{"formula": "ZrSSe", "sg": "C2, no. 5", "xc": "PET-OMAD-S (machine-learned potential)", "E_form [eV atom⁻¹]": -1.46}
{"formula": "Hg₅S₃Se₂", "sg": "R3m, no. 160", "xc": "Stillinger-Weber (force field)", "remark": "without LO-TO splitting", "top zone-centre optical mode [1/cm]": 343}
{"formula": "VO₂", "sg": "I4/mmm, no. 139", "case": "+1% axial strain in the [001] direction", "xc": "PBEsol", "calculated bandgap energy [eV]": 0.00, "expt.": "unstrained VO2 (monoclinic, P21/c): optical gap = 0.62 eV (semiconducting phase, just below the 340 K transition, optical measurements)"}
{"formula": "LiBS₂", "sg": "P3m1, no. 156", "case": "-2% axial strain in the [0001] direction", "xc": "rev-vdW-DF2", "directionally averaged hole effective mass (harmonic mean) [m_0]": 0.873, "strain energy per atom [meV atom⁻¹]": 2.404, "σ (uniaxial, tension positive) [GPa]": -2.585}
{"formula": "HfZrS2Se2", "sg": "P3m1", "case": "+2.4% biaxial strain in the (0001) plane", "xc": "LDA+SOC", "atomic volume [Å³ per atom]": 23.0}
{"formula": "CuInOS", "sg": "Pmm2, no. 25", "xc": "r2SCAN", "mean density of states in a window of roughly ±0.2 eV centred on E_F [states/eV per atom]": 0.144}
{"formula": "pyrochlore Pb₂Ta₂O₇", "xc": "PBE", "remark": "doubtful: it includes the strain energy of another functional's geometry", "E_form [eV atom⁻¹]": -2.31}
{"formula": "Ge₃Sn", "sg": "P4̄m2, no. 115", "case": "-1% (100) biaxial strain", "xc": "PBE", "calculated bandgap energy [eV]": 0.00}
{"formula": "Ru₂PtAgAl₄", "sg": "R3̄m, no. 166", "xc": "SevenNet-0 (machine-learned potential)", "remark": "without LO-TO splitting", "top zone-centre optical mode [1/cm]": 281}
{"formula": "AuSbTe2", "sg": "R3m", "case": "-1% biaxial strain in the (0001) plane", "xc": "PBE", "strain component in the direction normal to (0001) [%]": 1.494}
{"formula": "MnFeF₄", "sg": "Cmmm, no. 65", "xc": "PBEsol", "E_form [eV atom⁻¹]": -2.06}
{"formula": "NaLiTa₂O₆", "sg": "R3, no. 146", "case": "-1.5% axial strain in the [112̄0] direction", "xc": "PBE", "atomic volume [Å³ per atom]": 11.6}
{"formula": "Ag₂Ga₂SeTe₃", "sg": "Pmm2, no. 25", "case": "pressurized to 4.5 GPa", "xc": "PET-OMat-S (machine-learned potential)", "atomic volume [Å³ per atom]": 22.6}
{"formula": "Sb₂S₃", "sg": "R3̄m, no. 166", "xc": "PET-MAD-S 1.6+D3(BJ) (machine-learned potential)", "B_0 [GPa]": 41, "expt.": "Sb2S3 (Pnma): bulk modulus = 27.2 GPa (300 K, synchrotron powder XRD)"}
{"formula": "WSe₂", "case": "2D slab", "xc": "PBEsol", "calculated bandgap energy [eV]": 1.55}
{"formula": "Na4MnN2S", "sg": "P4/mmm", "case": "at 6 GPa", "xc": "SevenNet-l3i5 (machine-learned potential)", "atomic volume [Å³ per atom]": 14.1}